DFT results

| Crystal | Space group | System | lab value | Theory | Remark | ion-clamped dielectric constant |
|---|---|---|---|---|---|---|
| LiF (lithium fluoride) | - | - | electronic permittivity = 1.96 | PBE | - | 2.05 |
| β-cadmium diphosphide | P4_32_12 | - | CdP2 (tetragonal): electronic permittivity = 8.1 (single crystal, in the basal plane, 300 K, infrared reflectivity oscillator fit) | PBE0 | - | 7.97 |
| LiMgPO4 | Pnma | - | - | revPBE | - | 2.65 |
| Y-211 (Y211) | - | - | - | revPBE+D3 | - | 6.20 |
| chalcopyrite zinc tin arsenide | - | - | electronic permittivity = 13 (in the basal plane) | HSE06+D3 | - | 11.6 |
| CaCuP2O7 | P2_1/c | - | - | LDA | - | 3.80 |
| Cr2O3 (chromia) | R-3c | - | electronic permittivity = 6.5 (square of refractive index) | PBE+D3 | - | 10.1 |
| BiMn2O5 | Pbam | - | - | revPBE+D3 | D3 may have made this false | 9.76 |
| Li2TiGeO5 | P4/nmm | - | - | HSE06 | - | 3.28 |
| scheelite-type NaIO4 | I41/a | - | - | r2SCANh | - | 2.85 |
| wolframite-type magnesium molybdate | - | - | - | revPBE+D3 | - | 4.77 |
| tetragonal KN3 | I4/mcm | - | electronic permittivity = 2.3 | PBE | - | 2.47 |
| pyrite iron disulfide | Pa-3 | - | electronic permittivity = 21.32 (infrared reflectivity oscillator fit) | RPBE | - | 20.4 |
| aragonite calcium carbonate | Pnma | - | CaCO3 (R-3c): electronic permittivity = 2.17 (along c, infrared reflectance) | r2SCANh | - | 2.69 |
| SmPO4 | P21/c | - | - | r2SCAN+D3 | - | 3.32 |
| ZnWO4 | P2/c | - | - | RPBE | it relaxed far from the starting structure | 3.72 |
| alpha-germanium selenide | Pnma | structure relaxed with r2SCAN+D4 | - | r2SCAN | - | 12.2 |
| cristobalite-like boron phosphate | - | - | electronic permittivity = 2.7 (tetragonal I-4, single crystal, in the basal plane, 300 K, FTIR reflectivity) | HSE06 | - | 2.45 |
| BaTm2CuO5 | Pnma | - | - | revPBE | - | 6.20 |
| B1 magnesium sulfide | - | - | electronic permittivity = 5.11 (rock-salt) | BLYP | - | 5.22 |
| InBr (indium(I) bromide) | Cmcm | cell and ions relaxed in r2SCAN+rVV10 | electronic permittivity = 6.5 | PBEsol | on the structure from r²SCAN+rVV10 | 8.33 |
| β-Bi2Mo2O9 | - | - | - | RPBE | - | 4.69 |
| Ca3Ga3TaSi2O14 | P321 | - | - | revPBE+D3 | - | 3.49 |
| orthorhombic CuGeO3 | Pmma | - | electronic permittivity = 3 (along y, axis labelled y in source) | PBE | - | 5.14 |